First-principles data

compound; symmetry; system; theory; remark; result; expt.
trirutile-type Bi2MgO6; -; -; DFT-HSE06; -; "calculated widest band gap in the vicinity of the Fermi level 1.707 eV; calculated energy of the lowest unoccupied state relative to the highest occupied state 1.213 eV"; optical gap 1.8 eV (diffuse reflectance)
rhombohedral Al7As3Sb4; R3m; neutral Sb on the As site (site 3 of 3), 42 atoms per supercell; DFT-HSE06; -; "calculated widest band gap in the vicinity of the Fermi level 1.223 eV; calculated energy of the lowest unoccupied state relative to the highest occupied state 1.223 eV"; -
Sr2PbO4-type cadmium stannate; -; Ge-on-Cd substitution, x_Ge = 6.25%; rev-vdW-DF2; -; "calculated widest band gap in the vicinity of the Fermi level 0.627 eV; calculated energy of the lowest unoccupied state relative to the highest occupied state 0.627 eV"; -
rhombohedral Ni2SrAs2O8; R-3; -; GW (G0W0 from r2SCAN); -; "calculated widest band gap in the vicinity of the Fermi level 4.394 eV; calculated energy of the lowest unoccupied state relative to the highest occupied state 4.394 eV"; -
trigonal Mo3S5Se; P3m1; -; r2SCAN+rVV10; -; "calculated widest band gap in the vicinity of the Fermi level 0.692 eV; calculated energy of the lowest unoccupied state relative to the highest occupied state 0.692 eV"; -
monoclinic AlK3O3; C2/m; -; B3PW91; -; "calculated widest band gap in the vicinity of the Fermi level 5.005 eV; calculated energy of the lowest unoccupied state relative to the highest occupied state 5.005 eV"; -
monoclinic HgTl2Se2; P21/c; -; DFT-HSE06; -; "calculated widest band gap in the vicinity of the Fermi level 1.147 eV; calculated energy of the lowest unoccupied state relative to the highest occupied state 1.147 eV"; -
tetragonal Rh2MnS4; I41/amd; Cu-on-Mn substitution, 1 in every 4 substituted; DFT-HSE06; -; "calculated widest band gap in the vicinity of the Fermi level 1.089 eV; total spin moment ms of the cell 4 Bohr magnetons; largest single-site spin moment (m_max) 4.348 Bohr magnetons"; -
trigonal Ga4PAs3; P3m1; -; DFT-HSE06; -; "calculated widest band gap in the vicinity of the Fermi level 1.380 eV; calculated energy of the lowest unoccupied state relative to the highest occupied state 1.380 eV"; Ga4PAs3 (alloy, F-43m): band gap 1.72 eV (film, photoluminescence)
Ga2AlSb3; Cmc21; -; HSE12; -; "calculated widest band gap in the vicinity of the Fermi level 1.217 eV; calculated energy of the lowest unoccupied state relative to the highest occupied state 1.217 eV"; -
Cs2BiCl5; I4mm; neutral Cs vacancy, 32-atom cell; DFT-PBEsol; -; "calculated widest band gap in the vicinity of the Fermi level 3.245 eV; calculated energy of the lowest unoccupied state relative to the highest occupied state 0.000 eV"; -
Al7PSb6; I-4m2; -; DFT-HSE06; -; "calculated widest band gap in the vicinity of the Fermi level 1.449 eV; calculated energy of the lowest unoccupied state relative to the highest occupied state 1.449 eV"; -
scheelite-type yttrium orthovanadate; -; Ge-on-vanadium substitution, x_Ge = 25%; AM05; -; "calculated widest band gap in the vicinity of the Fermi level 2.694 eV; calculated energy of the lowest unoccupied state relative to the highest occupied state 0.000 eV"; undoped YVO4 (I41/amd): optical gap 4.0 eV (approximate absorption edge)
monoclinic Sn2Zn2AsSb3; C2; Pb-on-Sn substitution, 1 in every 8 substituted; HISS; doubtful: the k-points may have missed a band edge, or a crossing of bands; "calculated widest band gap in the vicinity of the Fermi level 0.619 eV; calculated energy of the lowest unoccupied state relative to the highest occupied state 0.619 eV"; -
SnGe2Si3N8; R3m; Pb substituting for Ge (4-fold site), 1 in 4; DD-RSH-CAM; -; "calculated widest band gap in the vicinity of the Fermi level 3.342 eV; calculated energy of the lowest unoccupied state relative to the highest occupied state 3.342 eV"; -
orthorhombic Ga5In2As6Sb; Imm2; -; HSE12s; -; "calculated widest band gap in the vicinity of the Fermi level 0.527 eV; calculated energy of the lowest unoccupied state relative to the highest occupied state 0.527 eV"; -
triclinic FeLiO3; P1; Ru-on-Fe substitution (site 2 of 2), 1 in every 6 substituted; DFT-r2SCAN; not the ground state; "calculated widest band gap in the vicinity of the Fermi level 0.285 eV; calculated energy of the lowest unoccupied state relative to the highest occupied state 0.000 eV"; -
monoclinic gallium(III) sulfide; Cc; -; DFT-HSE06; -; "calculated widest band gap in the vicinity of the Fermi level 3.009 eV; calculated energy of the lowest unoccupied state relative to the highest occupied state 3.009 eV"; band gap 2.8 eV
orthorhombic HgCdS2; Pna21; Zn-on-Hg substitution, 1 in every 8 substituted; DFT-HSE06; -; "calculated widest band gap in the vicinity of the Fermi level 1.454 eV; calculated energy of the lowest unoccupied state relative to the highest occupied state 1.454 eV"; -
monoclinic Hf4S3Se5; Pm; neutral vacant Hf site (site 1 of 4), 24 atoms per supercell; HSEsol; doubtful: the cell, or its vacuum, may be too small for this result; "calculated widest band gap in the vicinity of the Fermi level 0.921 eV; calculated energy of the lowest unoccupied state relative to the highest occupied state 0.270 eV"; -
Bi2Ge2O7; C2/m; Se substituting for O (site 2 of 3), 1 in 21; DFT (LDA); -; "calculated widest band gap in the vicinity of the Fermi level 1.749 eV; calculated energy of the lowest unoccupied state relative to the highest occupied state 1.749 eV"; -
delafossite copper gallium oxide; R-3m; Zr-on-Cu substitution, x_Zr = 25%; SCAN+rVV10; doubtful: the moment doesn't fit the electron count, so bands are partly filled on this k-mesh; "calculated widest band gap in the vicinity of the Fermi level 0.447 eV; calculated energy of the lowest unoccupied state relative to the highest occupied state 0.000 eV"; undoped CuGaO2 (R-3m): band gap 2.55 eV (powder, optical absorption)
LiSc2BiO6; R3; Sb substituting for Bi, 25% Sb; GW (G0W0 from r2SCAN); -; "calculated widest band gap in the vicinity of the Fermi level 4.305 eV; calculated energy of the lowest unoccupied state relative to the highest occupied state 4.305 eV"; -
MgHgSe2; P1; -; HSEsol; -; "calculated widest band gap in the vicinity of the Fermi level 1.645 eV; calculated energy of the lowest unoccupied state relative to the highest occupied state 1.645 eV"; -
monoclinic Cu2UBa2S5; C2/m; -; DFT-HSE06; doubtful; calculated widest band gap in the vicinity of the Fermi level 1.440 eV; -
Sc2Ga3AlN6; P2/m; neutral Ga vacancy (site 2 of 2), 24-atom cell; DFT-HSE06; -; "calculated widest band gap in the vicinity of the Fermi level 1.848 eV; calculated energy of the lowest unoccupied state relative to the highest occupied state 0.000 eV; total spin moment ms of the cell 3 Bohr magnetons; largest single-site spin moment (m_max) 0.353 Bohr magnetons"; -
BaTlO6I; P312; neutral Tl interstitial, 27-atom cell; DFT-HSE06; -; "calculated widest band gap in the vicinity of the Fermi level 0.925 eV; calculated energy of the lowest unoccupied state relative to the highest occupied state 0.925 eV; total spin moment ms of the cell 1 Bohr magnetons; largest single-site spin moment (m_max) 0.219 Bohr magnetons"; -
Mg2SeI2; -; Te-on-Se substitution in a sheet, 1 in every 9 substituted; HISS; -; "calculated widest band gap in the vicinity of the Fermi level 3.893 eV; calculated energy of the lowest unoccupied state relative to the highest occupied state 3.893 eV"; -
monoclinic Al6InScN8; C2/m; neutral In on the Al site (site 2 of 3), 32 atoms per supercell; DFT-HSE06; -; "calculated widest band gap in the vicinity of the Fermi level 3.356 eV; calculated energy of the lowest unoccupied state relative to the highest occupied state 3.356 eV"; -
tetragonal Ga2PAs; P-4m2; -; DFT (LDA); -; "calculated widest band gap in the vicinity of the Fermi level 0.934 eV; calculated energy of the lowest unoccupied state relative to the highest occupied state 0.934 eV"; Ga2PAs (alloy, F-43m): band gap 2.0 eV (300 K)
orthorhombic Cd3S2Se; Pmn21; Al-on-Cd substitution (next to 4 S), 1 in every 12 substituted; DFT-r2SCAN; -; "calculated widest band gap in the vicinity of the Fermi level 1.027 eV; calculated energy of the lowest unoccupied state relative to the highest occupied state 0.000 eV"; -
rhombohedral SnTiPb2O6; R3; In-on-Pb substitution (site 2 of 2), 1 in every 8 substituted; DFT-r2SCAN; -; "calculated widest band gap in the vicinity of the Fermi level 2.628 eV; calculated energy of the lowest unoccupied state relative to the highest occupied state 0.134 eV"; -